{"formula": "Ga₂AlN₃", "sg": "#156", "xc": "PBE0@PBE", "calculated smallest direct gap [eV]": 4.292, "expt.": "Ga2AlN3 (alloy, P63mc): band gap = 4.09 eV (film, photoluminescence peak)"}
{"formula": "KCuMnS2", "sg": "I-4m2", "xc": "DFT-PBEsol", "shear modulus (Hill average) [GPa]": 19.78, "Young's modulus (Hill average) [GPa]": 50.88, "elastic constant C11 [GPa]": 92.90, "elastic constant C12 [GPa]": 20.99, "elastic constant C13 [GPa]": 20.39, "elastic constant C33 [GPa]": 56.71}
{"formula": "C", "sg": "Fd-3m", "case": "(111) surface, 16.4 Å film, hydrogen-capped", "xc": "DFT-HSE06", "electron affinity [eV]": 0.9}
{"formula": "Al₅GaAs₆", "sg": "#157", "case": "(101̄0) face, film 6.1 angstroms in thickness", "xc": "DFT-PBEsol", "ionization energy [eV]": 5.5}